First-principles data

HSE06 hybrid DFT predicts that Cu3 Se2 Tl1 (C2/m, no. 12) has a cell parameter a of 15.23 Å, a cell length b of 4.008 Å, a unit-cell parameter c of 8.578 Å, a crystal density of 7.539 g/cm³, an average nearest-neighbour interatomic distance of 2.564 Å and a lattice angle β of the conventional cell of 111.5 deg. LDA+SOC predicts that Fe2 Ni1 Se4 (C2/m, no. 12) (-2.25% isotropic strain within the (001) plane) has an electronic density of states near the Fermi level (within about 0.2 eV) of 0.974 states/eV per atom, a highest spin magnetic moment among all atomic sites of 1.727 μ_B and a maximum absolute site-resolved orbital moment m_orb of 0.061 μ_B. DFT (PBEsol) predicts that Ga2B3N5 (Cm) (remark: doubtful) has a hole effective mass mh* harmonically averaged over directions of 0.652 m₀. BEEF-vdW gives Mg5Pd3 (Cmmm) (remark: doubtful: it includes the strain energy of another functional's geometry) an enthalpy of formation of -0.53 eV per atom. r2SCAN meta-GGA gives N6 Zn1 (C2, no. 5) (under 6 GPa) a CBM effective mass of 0.90 m₀. DFT (PBEsol) gives Al9 Ni1 Ru2 Ti4 (P4mm, no. 99) a cell volume per atom of 14.6 Å³ per atom. HSE06 hybrid DFT gives Al4 Ga2 In1 N10 Sc3 (C2, no. 5) a cell volume per atom of 12.2 Å³ per atom. DFT (PBEsol) gives La2GaTe (Cmcm) an electronic density of states near the Fermi level (within about 0.2 eV) of 0.779 states/eV per atom, an arithmetic mean of the Voigt and Reuss shear moduli of 28.19 GPa, an E_Hill of 72.42 GPa, a νH of 0.285, a polycrystalline longitudinal sound velocity of 3.783 km s⁻¹ and a transverse elastic wave velocity in the polycrystal of 2.075 km s⁻¹. HSE06 hybrid DFT gives Hf2 N5 Nb1 Zr2 (R-3m, no. 166) (remark: doubtful) an electronic density of states near the Fermi level (within about 0.2 eV) of 0.272 states/eV per atom. rVV10 predicts that Ca2FeO3Br (P4/nmm) (remark: not the ground state) has a K0 of 51 GPa. BEEF-vdW gives Ge1 Ir1 Ru3 Si2 Zr2 (Amm2, no. 38) an enthalpy of formation of -0.70 eV per atom. DFT (PBEsol) gives Al3 Co6 Hf2 Mo1 (P4/mmm, no. 123) (+3.6% isotropic strain within the (001) plane) a cell parameter a of 3.092 Å, a unit-cell parameter c of 16.86 Å, a crystal density of 9.145 g/cm³, an average nearest-neighbour interatomic distance of 2.586 Å, a shortest center-to-vertex distance in the Mo coordination polyhedron of 2.578 Å and a first-shell Mo bond distance (max.) of 3.092 Å. SevenNet-l3i5 (machine-learned potential) gives Al3 Ga2 N5 (C2/m, no. 12) a cell volume per atom of 8.9 Å³ per atom. mTASK gives Ba1 Bi1 Ni1 O6 (P312, no. 149) a total magnetic moment per atom of 0.11 μ_B/atom. DFT (PBEsol) gives Au7 Cu1 (I4/mmm, no. 139) (remark: without LO-TO splitting) a maximum zone-center phonon frequency (no LO-TO splitting) of 162 cm-1. r2SCAN meta-GGA gives C26H18N4Ni (Cmc2_1, no. 36) a theoretical band gap Eg of 1.51 eV. r2SCAN meta-GGA gives Hf3 O8 Ti1 (R-3m, no. 166) (under 8 GPa) a hole effective mass mh* harmonically averaged over directions of 0.737 m₀. DFT (PBEsol) gives Co2 In2 La1 Y3 (Cm, no. 8) ((001) biaxial strain, ε∥ = +2%, ε⊥ = 0) an electronic density of states near the Fermi level (within about 0.2 eV) of 0.745 states/eV per atom, an E_strain of 7.367 meV/atom and an average of the two in-plane principal stresses (tension taken as positive) of 2.482 GPa. MS2 gives Pb (Im-3m) an electronic density of states near the Fermi level (within about 0.2 eV) of 0.587 states/eV per atom and an avg. Fermi velocity vF of 13.40 10⁵ m/s. r2SCAN+rVV10 predicts that Ge2 S2 Se1 Te1 (Cm, no. 8) has a cell volume per atom of 23.3 Å³ per atom. HSE06 hybrid DFT predicts that Ti3TaTl2C2 (P3m1) (remark: without LO-TO splitting) has a maximum zone-center phonon frequency (no LO-TO splitting) of 660 cm-1. WC predicts that Cd5 Mg1 Se3 Te3 (Pm, no. 6) has a hole effective mass mh* harmonically averaged over directions of 0.194 m₀. DFT (PBEsol) gives Bi2 Fe1 O6 Ti1 (R-3, no. 148) (-3% isotropic strain within the (0001) plane) a theoretical band gap Eg of 0.00 eV. HSE06 hybrid DFT gives ScMnPb (P4/nmm) (remark: doubtful: it includes the strain energy of another functional's geometry) an enthalpy of formation of -0.18 eV per atom. r2SCAN meta-GGA predicts that Ti3NbCoAl5 (P4mm) (-2% uniaxial strain along [001]) has an electronic density of states near the Fermi level (within about 0.2 eV) of 0.710 states/eV per atom. In experiments on TiNi3 (P63/mmc), the formation enthalpy is -168.8 kJ/mol, or -0.4374 eV/atom (298 K, direct synthesis calorimetry). DFT (PBEsol) gives η-TiNi3 (P6_3/mmc, no. 194) an enthalpy of formation of -0.51 eV per atom. HSE06 hybrid DFT gives Ag3 K1 Li2 O6 (C2/m, no. 12) a theoretical direct gap Eg,dir of 2.066 eV. WC gives Al5InSb2As4 (P3m1) a CBM effective mass of 0.07 m₀. DFT (PBEsol) gives cesium hydride (CsH) (Fm-3m, no. 225) (at the lattice parameters of RbH) an average nearest-neighbour interatomic distance of 2.963 Å and an average distance from the Cs site to its 6 nearest neighbors of 2.963 Å. DFT (PBEsol) predicts that Cd4 S1 Se2 Te1 (P1, no. 1) (P1 ordering, 80% unlike pairs) (remark: doubtful: it relaxed to a cell whose proportions differ from the given one's by over 8%) has a hole effective mass mh* harmonically averaged over directions of 0.188 m₀ and an energy relative to the Cm ordering of -6.304 meV/atom. rVV10 predicts that Hf1 Pt1 Se6 Zr1 (Cm, no. 8) has an enthalpy of formation of -0.94 eV per atom. In the lab, unstrained C10H14O4Pt (P-1) shows a volume of 9.54 Å³/atom (200 K, diffraction). r2SCAN+rVV10 predicts that C10H14O4Pt (P-1) (+1% biaxial strain in the (001) plane) has a cell volume per atom of 9.1 Å³ per atom.